crystal, symmetry, system, functional, remark, result, observed
Hf₂HgN₂, #99, -, PBEsol, -, formation energy per atom -1.13 eV per atom, -
Cs₂TlNiF₆, #225, -, PET-OMat-S (machine-learned potential), -, lowest q = 0 optical phonon frequency ν_opt (minus sign if imaginary) 65.87 cm^-1, -
SnSi₅, #156, -, PBE, -, mean atomic volume 22.7 Å³/atom, -
In2PSb, P3m1, +1% biaxial strain in the (0001) plane, PBE+D3, -, average DOS within approximately ±0.2 eV of the Fermi level 0.051 states/eV per atom, -
CdSn₂ZnO₄, #99, at p = 6 GPa, LDA, -, mean atomic volume 13.5 Å³/atom, -
Sb₁₆Te₃, #166, "+3% biaxial strain in (0001), no Poisson relaxation", PBE+D3(BJ), -, average DOS within approximately ±0.4 eV of the Fermi level 0.203 states/eV per atom; strain-induced change in total energy 19.24 meV per atom; average in-plane stress (tensile positive) 3.231 GPa, -
Ag3Sb, P-6m2, +1% biaxial strain in the (0001) plane, AM05, doubtful, average DOS within approximately ±0.2 eV of the Fermi level 0.354 states/eV per atom; Fermi velocity averaged over the Fermi surface 9.566 10⁵ m/s, -
ordered Ge₀.₅Si₂.₅N₄, #82, -, GLLB-SC, -, computed bandgap energy 6.06 eV, -
MgZnSi₂O₆, #15, +0.75% [100]/[010] shear strain, PBE, -, electron effective mass m* 0.47 mₑ, -
Li₆MgI₈, #225, -, PET-MAD-S 1.6 (machine-learned potential), -, mean atomic volume 28.7 Å³/atom, -
Ti3Ta2NbC6, P3m1, +2.4% biaxial strain in the (0001) plane, PBE, -, computed bandgap energy 0.00 eV, -
Pt₂Si, #194, at p = 4 GPa, r2SCAN+rVV10, -, mean atomic volume 14.5 Å³/atom, Pt2Si (I4/mmm) at ambient pressure: volume = 15.49 Å³/atom (diffraction)
GeSiO4, Cmmm, +0.75% biaxial strain in the (001) plane, GW (G0W0 from PBE), -, computed minimum direct energy gap 4.824 eV, -
ordered HgS₀.₅Se₀.₅, #156, (0001) plane strained biaxially by -3%, LDA, -, strain-induced change in total energy 13.96 meV per atom; average in-plane stress (tensile positive) -2.668 GPa, -
Ni3Ti-type HfPt₃, -, -, r2SCAN, -, average DOS within approximately ±0.4 eV of the Fermi level 0.195 states/eV per atom, -
TiSiO4, I41md, -, PBEsol, -, mean atomic volume 9.2 Å³/atom, -
PtAgCu2, C2/m, -, PBEsol, -, volumetric mass density 12.91 g/cc; average nearest-neighbor distance ⟨dNN⟩ 2.619 Å; cell parameter a 8.593 Å; cell parameter along the b axis 2.758 Å; cell parameter along the c axis 4.749 Å; conventional-cell β 100.7 degrees, -
Ti₂SiO, #65, -, PBEsol, -, average DOS within approximately ±0.2 eV of the Fermi level 0.345 states/eV per atom; Fermi velocity averaged over the Fermi surface 3.489 10⁵ m/s, -
ordered HgS₀.₈Te₀.₂, #119, "+3% biaxial strain in (100), no Poisson relaxation", r2SCAN, -, strain-induced change in total energy 17.00 meV per atom; average in-plane stress (tensile positive) 3.105 GPa, -
MnGaGe, P4/nmm, +1% biaxial strain in the (100) plane, PBE, -, magnetic moment 0.68 Bohr magnetons per atom, "unstrained MnGaGe (Cu2Sb type, P4/nmm): saturation moment per atom = 0.553 μB"
C14 ZrMn₂, #194, -, LDA, -, average DOS within approximately ±0.4 eV of the Fermi level 1.244 states/eV per atom; DOS spin polarization near EF 12.50 %; largest single-site spin moment (m_max) 0.980 μ_B, -
ordered InSe₀.₂₅S₀.₇₅, #6, -, HSE03, -, computed minimum direct energy gap 1.992 eV, -
Sr₂GaSbO₆, #225, -, HSE06, -, computed minimum direct energy gap 2.811 eV, -
ordered Mg₀.₅Zn₀.₅Br₂, #65, -, HSE06@PBE, -, computed bandgap energy 3.33 eV, -
tetragonal γ-LiAlO₂, -, (001) plane strained biaxially by -0.5%, PBEsol, -, cell parameter a 5.147 Å; cell parameter along the c axis 6.291 Å; volumetric mass density 2.627 g/cc; average nearest-neighbor distance ⟨dNN⟩ 1.806 Å; shortest Al–X distance (X in the first shell) 1.761 Å; maximum first-shell Al–neighbour separation r_max 1.774 Å, "unstrained LiAlO2 (γ, P41212): density = 2.55 g/cm³; unstrained LiAlO2 (γ-NaAlO2 type, P41212): a = 5.181, c = 6.309 Å"
ScAlO₃, #221, -, LAK, -, computed bandgap energy 1.92 eV, -
TiSn₃O₈, #42, at p = 3 GPa, PBE, -, mean atomic volume 27.2 Å³/atom, -
NiCu3, Pm-3m, -, PW91, -, lowest q = 0 optical phonon frequency ν_opt (minus sign if imaginary) 187.6 cm^-1, -
Nb₂CN, #25, (100) plane strained biaxially by +2%, PBE, -, lowest q = 0 optical phonon frequency ν_opt (minus sign if imaginary) 171.4 cm^-1, -
ordered Ge₁.₅Si₁.₅N₄, #6, "+2.25% biaxial strain in (001), no Poisson relaxation", MACE-MPA-0+D3(BJ) (machine-learned potential), -, strain-induced change in total energy 17.12 meV per atom; average in-plane stress (tensile positive) 10.09 GPa, -
YCd₃, #225, at p = 3 GPa, PET-OMat-S (machine-learned potential), without LO-TO splitting, highest optical phonon frequency at Γ 162 cm^-1, -
SnGe₂O₆, #5, -, LDA, doubtful: it relaxed to a cell whose proportions differ from the given one's by over 8%; without LO-TO splitting, highest optical phonon frequency at Γ 825 cm^-1, -